First-principles data

intermetallic RuCuTi2 (P4/mmm) was studied in PET-OMat-S (machine-learned potential) (remark: without LO-TO splitting), where its highest phonon wavenumber at q = 0 (without LO–TO splitting) equals 320 cm⁻¹.

Within MACE-MPA-0 (machine-learned potential), Cu3IBr2 (P-3m1) (remark: without LO-TO splitting) is found to have a highest phonon wavenumber at q = 0 (without LO–TO splitting) of 120 cm⁻¹.

Ag2GaAlO4 (C2/m) was studied in rSCAN (remark: without LO-TO splitting), where its highest phonon wavenumber at q = 0 (without LO–TO splitting) equals 606 cm⁻¹.

beryllium zinc selenide (BeZnSe2) (P3m1) (+1.5% shear strain between [0001] and [11-20]) was studied in PET-OMat-S+D3(BJ) (machine-learned potential) (remark: without LO-TO splitting), where its highest phonon wavenumber at q = 0 (without LO–TO splitting) equals 518 cm⁻¹.

Within PET-OMAD-S (machine-learned potential), Na4AsBr (I4/mmm) (-2% biaxial strain in the (001) plane) (remark: without LO-TO splitting) is found to have a highest phonon wavenumber at q = 0 (without LO–TO splitting) of 213 cm⁻¹.

Within DFT (PBE), intermetallic TaOs2Al (Fm-3m) (on the lattice of VOs2Al) (remark: without LO-TO splitting) is found to have a highest phonon wavenumber at q = 0 (without LO–TO splitting) of 357 cm⁻¹.

zinc blende aluminum antimonide (+4.5% biaxial strain in the (111) plane) was studied in DFT (PBEsol) (remark: without LO-TO splitting), where its highest phonon wavenumber at q = 0 (without LO–TO splitting) equals 302 cm⁻¹. Experiment gives unstrained AlSb (F-43m) a highest zone-centre phonon of 319 cm⁻¹ (infrared reststrahlen reflectivity).

Ni6MoSi6 (P6/mmm) (+2.4% biaxial strain in the (0001) plane) was studied in MACE-MPA-0 (machine-learned potential) (remark: without LO-TO splitting), where its highest phonon wavenumber at q = 0 (without LO–TO splitting) equals 421 cm⁻¹.